Compound & Symmetry & System & Theory & Remark & Result & measured \\
\hline
HfTiMoPt & P4mm & - & optB88-vdW & - & density of states within about 0.2 eV of the Fermi level 0.695 states/eV per atom; mean Fermi velocity 3.507 10⁵ m/s & - \\
CsRbCa$_2$AsSb & P4mm & - & HISS+SOC & - & theoretical smallest direct gap 2.273 eV & - \\
TlPF$_6$ (thallium hexafluorophosphate) & R$\bar{3}$m & - & QSGW & - & theoretical band gap 10.93 eV & - \\
TiSiC2 & P3m1 & - & DFT-PBEsol & - & shear modulus (Hill average) 77.74 GPa; Young's modulus (Hill average) 203.8 GPa; elastic constant C11 347.7 GPa; elastic constant C12 133.2 GPa; elastic constant C13 136.5 GPa & - \\
paramontroseite vanadium dioxide & - & +1% (001) biaxial strain & optPBE-vdW & - & volume 10.9 Å³/atom & unstrained VO2 (Pnma): volume 11.21 Å³/atom (diffraction) \\
Cs$_2$NiF$_5$ & P4/mmm & - & DFT-PBEsol & - & net magnetic moment 0.00 μB/atom & - \\
ZnPd$_3$ & I4/mmm & - & DFT-HSE06 & without LO-TO splitting & highest zone-center phonon frequency 214 cm-1 & - \\
InN (indium nitride) & - & - & vdW-DF2 & without LO-TO splitting & highest zone-center phonon frequency 504 cm-1 & InN (F-43m): highest zone-centre phonon 457 cm⁻¹ (film, Raman scattering) \\
Na$_2$YBiSe$_4$ & P2/m & - & DFT-HSE06 & - & volume 26.3 Å³/atom & - \\
TiVSi & P4/nmm & - & N12 & - & volume 14.1 Å³/atom & - \\
ZrRhAs & F$\bar{4}$3m & - & DFT-PBEsol & - & elastic constant C44 73.91 GPa; Poisson's ratio (Hill average) 0.329; longitudinal speed of sound in a polycrystal 5.508 km/s; transverse speed of sound in a polycrystal 2.783 km/s; elastic Debye temperature 352.6 K & - \\
Sr$_3$Ca$_2$ZnN$_3$Cl$_3$ & Cm & - & mBEEF & - & mean electron effective mass 0.38 m_e & - \\